1. Nb2C (P-3m1), biaxially strained by +1% in the (0001) plane: WC computed band gap 0.00 eV [expt.: unstrained NbC0.5 (alloy, orthorhombic): band gap = 0 eV (a metal, no gap)]
2. AlBa2NbO6 (P4/mmm): DFT-PBE computed band gap 0.33 eV
3. In3GaTe2Se2 (Cm), ε_[100] = -0.5%, uniaxial: vdW-DF-cx (remark: doubtful: the gap is so narrow that the bands may be crossed or inverted) computed band gap 0.14 eV
4. Hf3ZrO8 (Amm2), uniaxial [001] strain of +3%, laterally clamped: GLLB-SC computed band gap 7.69 eV
5. rock-salt MgTe, uniaxial [111] strain of +2%, laterally clamped: HSE06@PBE computed band gap 1.02 eV [expt.: unstrained MgTe (phase not stated): band gap = 3.49 eV]
6. TlSe-type TlInS2: HSE06@PBE computed band gap 1.42 eV [expt.: TlInS2 (C2/c): band gap = 2.2 eV (indirect)]
7. Ga4Se3S (P3m1), biaxially strained by -4.5% in the (0001) plane: rev-vdW-DF2 computed band gap 1.51 eV
8. GeO2 (Cc), +0.75% biaxial strain in the (001) plane: mBJ computed band gap 5.95 eV [expt.: unstrained GeO2 (rutile, P42/mnm): band gap = 4.68 eV]
9. SnGe3Si2N8 (Pm), +3.6% biaxial strain parallel to (001), zero out-of-plane strain: mBJ computed band gap 2.90 eV
10. B2NP (P-6m2): HSE06@PBE computed band gap 0.76 eV
11. BiSbSe3, sheet, -1.2% biaxial strain in its plane: DFT-HSE06 computed band gap 1.26 eV
12. InGa3O6 (R3): HSE06@PBE computed band gap 3.78 eV [expt.: In0.5Ga1.5O3 (alloy, monoclinic beta-Ga2O3 type (dominant), C2/m): band gap = 4.55 eV (film)]
13. Hf2SiN4 (Cc): DFT-PBE computed band gap 2.28 eV
14. W2MoO9 (Cmmm), +3% biaxial strain parallel to (100), zero out-of-plane strain: HSE06@PBE computed band gap 1.74 eV
15. Ba2OTe (P3m1): DFT-HSE06 computed band gap 2.02 eV [expt.: Ba2OTe (P4/nmm): optical gap = 3.0 eV (approximate value)]
16. MgZnO2 (R-3m), biaxially strained by +1.6% in the (0001) plane: HSE06@PBE computed band gap 4.32 eV [expt.: Mg0.5Zn0.5O (alloy): band gap = 4.5 eV (film)]